{"compound": "rhombohedral AsSbSe₃", "space_group": "R3m, rhombohedral", "method": "LDA", "min. optical phonon freq. at Γ (imag. as negative) [cm^-1]": 61.42}
{"compound": "MnI₂", "system": "2D form", "method": "PBE", "min. optical phonon freq. at Γ (imag. as negative) [cm^-1]": 56.32}
{"compound": "rhombohedral ordered AlP₀.₅Sb₀.₅", "space_group": "R3m, rhombohedral", "method": "PBE", "min. optical phonon freq. at Γ (imag. as negative) [cm^-1]": 74.90}
{"compound": "YAlO3", "space_group": "R32", "system": "-3% uniaxial strain along [0001], other dimensions held", "experimental value": "unstrained YAlO3 (Pnma): refractive index = 1.95, size of the birefringence = 0.017 (single crystal, at 589 nm); unstrained YAlO3 (orthorhombic distorted perovskite (Pbnm), Pnma): electronic permittivity = 3.677 (single crystal, along a, 300 K, spectroscopic ellipsometry)", "method": "PBEsol", "min. optical phonon freq. at Γ (imag. as negative) [cm^-1]": 116.7, "ε_∞ (isotropic average)": 3.990, "orientationally averaged refractive index in the long-wavelength limit": 1.998, "linear birefringence (e-ray index minus o-ray index)": -0.094}
{"compound": "cubic BePr₃PS₄", "space_group": "P4̄3m, cubic", "method": "PET-OMat-S (machine-learned potential)", "min. optical phonon freq. at Γ (imag. as negative) [cm^-1]": 48.54}
{"compound": "SnSi4C5", "space_group": "P3m1", "system": "-1.2% biaxial strain in the (0001) plane", "method": "PBE", "min. optical phonon freq. at Γ (imag. as negative) [cm^-1]": 101.6}
{"compound": "orthorhombic Ru₂AsO", "space_group": "Pmm2, orthorhombic", "method": "LDA", "min. optical phonon freq. at Γ (imag. as negative) [cm^-1]": -135.1}
{"compound": "Hg6SeS2Te3", "space_group": "P31m", "system": "on the lattice of Cd6SeS2Te3", "method": "PET-OMat-S (machine-learned potential)", "min. optical phonon freq. at Γ (imag. as negative) [cm^-1]": 16.02}
{"compound": "Y2GaAlN4", "space_group": "P3m1", "system": "at 3 GPa", "method": "PET-OMat-S (machine-learned potential)", "min. optical phonon freq. at Γ (imag. as negative) [cm^-1]": 52.08}
{"compound": "trigonal TiO₂", "space_group": "P3₂21, trigonal", "experimental value": "TiO2 (phase not stated): refractive index = 2.7 (at 632 nm, 298 K); TiO2 (rutile, P42/mnm): electronic permittivity = 7.37 (weighted mean over directions), size of the birefringence = 0.287 (mean value)", "method": "PBEsol", "min. optical phonon freq. at Γ (imag. as negative) [cm^-1]": 19.97, "ε_∞ (isotropic average)": 3.664, "orientationally averaged refractive index in the long-wavelength limit": 1.914, "linear birefringence (e-ray index minus o-ray index)": 0.036}
{"compound": "orthorhombic ordered Si₀.₅Ge₀.₅", "space_group": "Amm2, orthorhombic", "system": "under biaxial strain of +1.2% in the (100) plane", "method": "PET-MAD-S 1.6 (machine-learned potential)", "min. optical phonon freq. at Γ (imag. as negative) [cm^-1]": 79.61}
{"compound": "trigonal ZrSiC₂", "space_group": "P3m1, trigonal", "method": "PET-MAD-S 1.6 (machine-learned potential)", "min. optical phonon freq. at Γ (imag. as negative) [cm^-1]": 78.60}
{"compound": "hexagonal NbN", "space_group": "P6₃/mmc, hexagonal", "system": "keeping the HfN lattice", "method": "r2SCAN", "min. optical phonon freq. at Γ (imag. as negative) [cm^-1]": 111.5}
{"compound": "tetragonal ordered W₀.₅Mo₀.₅O₃", "space_group": "P4mm, tetragonal", "system": "9 GPa", "method": "PBEsol", "min. optical phonon freq. at Γ (imag. as negative) [cm^-1]": -257.3}
{"compound": "Sn4SSeTe2", "space_group": "P2/m", "method": "MACE-MPA-0 (machine-learned potential)", "min. optical phonon freq. at Γ (imag. as negative) [cm^-1]": -50.14}
{"compound": "rhombohedral BiSb", "space_group": "R3m, rhombohedral", "system": "+3% uniaxial deformation along [0001]", "method": "LDA", "min. optical phonon freq. at Γ (imag. as negative) [cm^-1]": 93.15}
{"compound": "cubic CuAl", "space_group": "Fd3̄m, cubic", "method": "LDA", "min. optical phonon freq. at Γ (imag. as negative) [cm^-1]": 136.7}
{"compound": "trigonal GeHfO₄", "space_group": "P312, trigonal", "method": "PBEsol", "min. optical phonon freq. at Γ (imag. as negative) [cm^-1]": -79.57}
{"compound": "tetragonal Fe₄Pt", "space_group": "I4/mmm, tetragonal", "method": "PET-OMat-S (machine-learned potential)", "min. optical phonon freq. at Γ (imag. as negative) [cm^-1]": 107.4}
{"compound": "TiHfCN", "space_group": "P4/mmm", "system": "+0.75% biaxial strain in the (001) plane", "method": "MACE-MPA-0 (machine-learned potential)", "min. optical phonon freq. at Γ (imag. as negative) [cm^-1]": 179.6}
{"compound": "Fe2CuNi5", "space_group": "Pmmm", "method": "SevenNet-0 (machine-learned potential)", "min. optical phonon freq. at Γ (imag. as negative) [cm^-1]": 117.9}
{"compound": "trigonal Ge₂As₂Te₅", "space_group": "P3̄m1, trigonal", "system": "+2.4% biaxial strain parallel to (0001), zero out-of-plane strain", "method": "rVV10", "min. optical phonon freq. at Γ (imag. as negative) [cm^-1]": -91.18}
{"compound": "hexagonal In₂VCS", "space_group": "P6̄m2, hexagonal", "method": "SevenNet-0 (machine-learned potential)", "min. optical phonon freq. at Γ (imag. as negative) [cm^-1]": -146.1}
{"compound": "hexagonal ordered Hg₀.₅Mg₀.₅S", "space_group": "P6₃mc, hexagonal", "method": "PBEsol", "min. optical phonon freq. at Γ (imag. as negative) [cm^-1]": 22.24}
{"compound": "trigonal YSc₂N₃", "space_group": "P3̄m1, trigonal", "system": "-1% uniaxial deformation along [0001]", "method": "PBE", "min. optical phonon freq. at Γ (imag. as negative) [cm^-1]": 147.6}
{"compound": "wurtzite ZnS", "system": "+2% biaxial strain parallel to (0001), zero out-of-plane strain", "method": "PBE", "min. optical phonon freq. at Γ (imag. as negative) [cm^-1]": 70.08}
{"compound": "tetragonal MgGaCH", "space_group": "P4/mmm, tetragonal", "system": "keeping the MgAlCH lattice", "method": "SevenNet-l3i5 (machine-learned potential)", "min. optical phonon freq. at Γ (imag. as negative) [cm^-1]": -278.7}
{"compound": "orthorhombic ordered SnS₀.₅Se₀.₅", "space_group": "Pmn2₁, orthorhombic", "method": "LDA", "min. optical phonon freq. at Γ (imag. as negative) [cm^-1]": 38.77}
{"compound": "tetragonal Mn₂Co₃Ni₃", "space_group": "P4mm, tetragonal", "method": "SevenNet-0 (machine-learned potential)", "min. optical phonon freq. at Γ (imag. as negative) [cm^-1]": 104.0}
{"compound": "HfNCl", "space_group": "R-3m", "system": "+2.4% biaxial strain in the (0001) plane", "method": "PBE+D3(BJ)", "min. optical phonon freq. at Γ (imag. as negative) [cm^-1]": 107.1, "ε_∞ (isotropic average)": 5.098}
{"compound": "Ge3Si", "space_group": "P-6m2", "system": "-3% uniaxial strain along [0001]", "method": "GFN1-xTB (tight binding)", "min. optical phonon freq. at Γ (imag. as negative) [cm^-1]": 42.14}
{"compound": "orthorhombic ordered AlAs₀.₅Sb₀.₅", "space_group": "Pmn2₁, orthorhombic", "system": "under uniaxial strain of -4.5% in the [010] direction, other dimensions fixed", "method": "PBEsol", "min. optical phonon freq. at Γ (imag. as negative) [cm^-1]": 49.27}